Computed values

Al1 Ga2 N3 in I-4m2, #119
functional: PET-OMAD-S (machine-learned potential)
isotropic average of the lattice thermal conductivity tensor at 300 K: 103.6 W/m·K
κ<sub>ph</sub>(300 K) perpendicular to the c axis: 115.0 W/m·K
mean κ<sub>lat</sub> of the monoisotopic crystal at T = 300 K: 112.5 W/m·K

Si in C2/m, #12, uniaxial strain ∥ [100]: +1%
functional: PET-OMat-S (machine-learned potential)
isotropic average of the lattice thermal conductivity tensor at 300 K: 57.55 W/m·K
mean κ<sub>lat</sub> of the monoisotopic crystal at T = 300 K: 59.64 W/m·K
observed: unstrained Si (diamond cubic, Fd-3m): thermal conductivity = 150 W/(m K) (300 K)

O4 Sc2 Zn1 in R3m, #160, at p = 8 GPa
functional: r²SCAN
remark: doubtful: two programs disagree under PBEsol
isotropic average of the lattice thermal conductivity tensor at 300 K: 8.400 W/m·K
κ<sub>L</sub> along the c axis at 300 K: 6.241 W/m·K
mean κ<sub>lat</sub> of the monoisotopic crystal at T = 300 K: 8.496 W/m·K

ordered Sc<sub>0.5</sub>In<sub>0.5</sub>N in P3m1, #156, at p = 4 GPa
functional: PET-OMat-S (machine-learned potential)
isotropic average of the lattice thermal conductivity tensor at 300 K: 59.28 W/m·K
κ<sub>ph</sub>(300 K) perpendicular to the c axis: 66.79 W/m·K
κ<sub>L</sub> along the c axis at 300 K: 44.27 W/m·K
mean κ<sub>lat</sub> of the monoisotopic crystal at T = 300 K: 59.59 W/m·K

Al4P2AsSb in R3m, -1.5% biaxial strain in the (0001) plane
functional: PET-OMAD-S (machine-learned potential)
isotropic average of the lattice thermal conductivity tensor at 300 K: 18.85 W/m·K
κ<sub>ph</sub>(300 K) perpendicular to the c axis: 23.79 W/m·K
mean κ<sub>lat</sub> of the monoisotopic crystal at T = 300 K: 18.95 W/m·K

Cu2 S4 Sn1 Zn1 in I-42m, #121, uniaxial strain ∥ [100]: +3%
functional: PET-OMat-S (machine-learned potential)
isotropic average of the lattice thermal conductivity tensor at 300 K: 7.909 W/m·K
κ<sub>ph</sub>(300 K) perpendicular to the c axis: 8.466 W/m·K
κ<sub>L</sub> along the c axis at 300 K: 6.795 W/m·K
mean κ<sub>lat</sub> of the monoisotopic crystal at T = 300 K: 7.993 W/m·K
observed: unstrained Cu2 S4 Sn1 Zn1 (I-42m): thermal conductivity = 3 W/(m K) (300 K, measured total conductivity of a poor electrical conductor)

cubic Hf<sub>3</sub>N<sub>4</sub> in I-43d, #220
functional: GGA-PBEsol
remark: doubtful: two programs disagree under PBEsol
isotropic average of the lattice thermal conductivity tensor at 300 K: 10.03 W/m·K
mean κ<sub>lat</sub> of the monoisotopic crystal at T = 300 K: 10.10 W/m·K

Ag1 K2 Li1 O2 in I4/mmm, #139
functional: r²SCAN
isotropic average of the lattice thermal conductivity tensor at 300 K: 5.559 W/m·K
κ<sub>ph</sub>(300 K) perpendicular to the c axis: 2.640 W/m·K
κ<sub>L</sub> along the c axis at 300 K: 11.40 W/m·K
mean κ<sub>lat</sub> of the monoisotopic crystal at T = 300 K: 5.617 W/m·K

zinc-blende ZnS in F-43m, +1.5% shear strain between [110] and [001]
functional: PET-OMAD-S (machine-learned potential)
isotropic average of the lattice thermal conductivity tensor at 300 K: 41.27 W/m·K
mean κ<sub>lat</sub> of the monoisotopic crystal at T = 300 K: 47.81 W/m·K
observed: unstrained ZnS (F-43m): thermal conductivity = 27 W/(m K) (m-ZnS grade)

Li1 Na1 Nb2 O4 in P-6m2, #187, (2,2) superlattice
functional: r²SCAN
isotropic average of the lattice thermal conductivity tensor at 300 K: 18.38 W/m·K
κ<sub>ph</sub>(300 K) perpendicular to the c axis: 25.24 W/m·K
κ<sub>L</sub> along the c axis at 300 K: 4.645 W/m·K
mean κ<sub>lat</sub> of the monoisotopic crystal at T = 300 K: 18.54 W/m·K

Mg1 O3 Zn2 in P3m1, #156, +3% biaxial strain parallel to (0001)
functional: r²SCAN
isotropic average of the lattice thermal conductivity tensor at 300 K: 29.01 W/m·K
κ<sub>ph</sub>(300 K) perpendicular to the c axis: 31.88 W/m·K
κ<sub>L</sub> along the c axis at 300 K: 23.27 W/m·K
mean κ<sub>lat</sub> of the monoisotopic crystal at T = 300 K: 30.82 W/m·K

Ba1 O2 Zn1 in Cmcm, #63
functional: r²SCAN
isotropic average of the lattice thermal conductivity tensor at 300 K: 4.953 W/m·K
mean κ<sub>lat</sub> of the monoisotopic crystal at T = 300 K: 4.983 W/m·K